First-principles data

## Be<sub>3</sub>Al<sub>2</sub>Si<sub>6</sub>O<sub>18</sub> beryl
r²SCAN0 results
mean atomic volume: 11.5 Å³ per atom
measured: volume = 11.64 Å³/atom (diffraction)

## Ca<sub>5</sub>(BO<sub>3</sub>)<sub>3</sub>F (Cm)
optB86b-vdW results
mean atomic volume: 12.6 Å³ per atom
measured: volume = 12.59 Å³/atom (diffraction)

## thortveitite-type Mn<sub>2</sub>P<sub>2</sub>O<sub>7</sub>
r²SCANh results
mean atomic volume: 11.4 Å³ per atom
measured: volume = 11.45 Å³/atom (diffraction)

## SrAuSi<sub>3</sub> (I4mm)
r²SCAN+rVV10 results
mean atomic volume: 19.2 Å³ per atom